Calculated properties

We ran BLYP on LaYRh6Sn4 (P6/mmm) and found that its cell volume per atom is 21 A^3/atom.

When K2Au3 (Immm) is calculated with r²SCAN, the a-axis length is 4.905 angstrom, the lattice parameter b is 5.498 angstrom, the unit cell dimension c is 10.04 angstrom, the mass per unit volume is 8.211 g/cm^3, the mean NN distance is 2.992 angstrom and the shortest bond length from K to its first coordination sphere is 3.364 angstrom. Experiment gives it a = 4.875, b = 5.545, c = 10.004 Å (diffraction, on the paper's own axes).

When cubic CaVO3 (Pm-3m) is calculated with PBE, the density of electronic states g(E) within roughly 0.2 eV on either side of the Fermi level is 0.319 states/eV per atom and the spin polarisation in the vicinity of the Fermi level is 17.01 %.

When YLuF6 (P2/m) is calculated with PBE, the cell volume per atom is 15 A^3/atom.

We ran PBE+U on Zn2TiGeO6 (R3) and found that its electron effective mass m* is 0.44 m₀.

When TiNb4Ru5 (P4/mmm) (+5.4% shear strain between [001] and [100]) is calculated with r²SCAN, the density of electronic states g(E) within roughly 0.2 eV on either side of the Fermi level is 0.906 states/eV per atom, the strain energy is 8.251 meV atom⁻¹ and the τ is 3.404 GPa.

We ran PBEsol on zirconia (ZrO2) (P4_2/nmc) (+2.4% biaxial strain in the (001) plane) and found that its calculated Eg (direct) is 3.576 eV. As measured, ZrO2 (tetragonal, P42/nmc) has a smallest direct gap of 5.87 eV (film, nanostructure, 5 nm layers in Al2O3 nanolaminate, Al2O3 absorption subtracted, optical transmission and reflection).

When Co3V4Sn4 (P3m1) is calculated with SevenNet-0 (machine-learned potential), the heat of formation is 0.0 eV atom⁻¹.

We ran PBE on Zr2TiVC4 (Pmmm) (+1% uniaxial strain along [100]) and found that its a-axis length is 3.225 angstrom, its lattice parameter b is 4.472 angstrom, its unit cell dimension c is 6.376 angstrom, its mass per unit volume is 5.946 g/cm^3, its mean NN distance is 2.236 angstrom and its shortest bond length from C to its first coordination sphere is 2.236 angstrom.

We ran LDA on diamond-cubic tin (+1% biaxial strain in the (111) plane) and found that its cell volume per atom is 34 A^3/atom. When unstrained Sn (Fd-3m) is measured, the volume is 34.19 Å³/atom (diffraction).

When Ba4La2Ni6O13 (Fmmm) is calculated with r²SCAN, the net magnetization is 0.5 μB/atom.

When titanium nitride (TiN) (+1% biaxial strain in the (001) plane) is calculated with GFN1-xTB (tight binding), the lowest q = 0 optical phonon frequency ν_opt (minus sign if imaginary) is 260.8 cm⁻¹.

When VWGe2Si2 (P4/mmm) (+1% biaxial strain in the (001) plane) is calculated with optB86b-vdW, the cell volume per atom is 14 A^3/atom.

We ran PBEsol on Zr4TaC5 (I4/mmm) (-1.6% uniaxial strain along [100]) and found that its cell volume per atom is 12 A^3/atom.

When Li6NbAsO8 (P2) (+1% uniaxial strain along [010]) is calculated with PBEsol, the strain energy is 0.343 meV atom⁻¹ and the applied uniaxial stress (σ > 0 for tension) is 1.317 GPa.

We ran MACE-MPA-0 (machine-learned potential) on V6PN2 (P-31m) and found that its heat of formation is -0.7 eV atom⁻¹.

We ran PBEsol on Ba2LaAg5S6 (C2/m) (-2.4% biaxial strain in the (001) plane) and found that its hole eff. mass (directional harmonic avg.) is 0.736 m₀, its strain energy is 9.228 meV atom⁻¹ and its mean in-plane stress (negative in compression) is -2.727 GPa.

We ran PET-OMat-S (machine-learned potential) on InAl3AsSb3 (Cm) and found that its elastic-constant Debye temperature TD is 259.4 K.

When rubidium cadmium fluoride (RbCdF3) (Pm-3m) (-1.5% biaxial strain in the (110) plane) is calculated with RPBE (remark: doubtful), the hole eff. mass (directional harmonic avg.) is 1.043 m₀.

We ran PBEsol on TiZrN2 (P-6m2) and found that its cell volume per atom is 11 A^3/atom.

When TlGaPAs (Pmm2) (+2% uniaxial strain along [001]) is calculated with PBEsol, the a-axis length is 4.054 angstrom, the lattice parameter b is 4.095 angstrom, the unit cell dimension c is 6.002 angstrom, the mass per unit volume is 6.332 g/cm^3, the mean NN distance is 2.471 angstrom and the shortest bond length from Ga to its first coordination sphere is 2.408 angstrom.

We ran r²SCAN on ordered TiSi0.5Ge0.5 (Pmma) (+2% biaxial strain in the (010) plane) (remark: doubtful) and found that its strain energy is 8.014 meV atom⁻¹.

We ran PBE0 on C3Ge2Si (P3m1) and found that its calculated band gap is 3.3 eV.

We ran PBE+D3(BJ) on tungsten dioxide (WO2) (P6_3/mmc) and found that its Hill-averaged shear modulus GH is 61.25 GPa, its Young's modulus (Voigt–Reuss–Hill average) is 154.9 GPa, its elastic stiffness coefficient c11 is 526.2 GPa, its elastic stiffness coefficient c12 is 174.2 GPa and its elastic stiffness coefficient c13 is 10.15 GPa.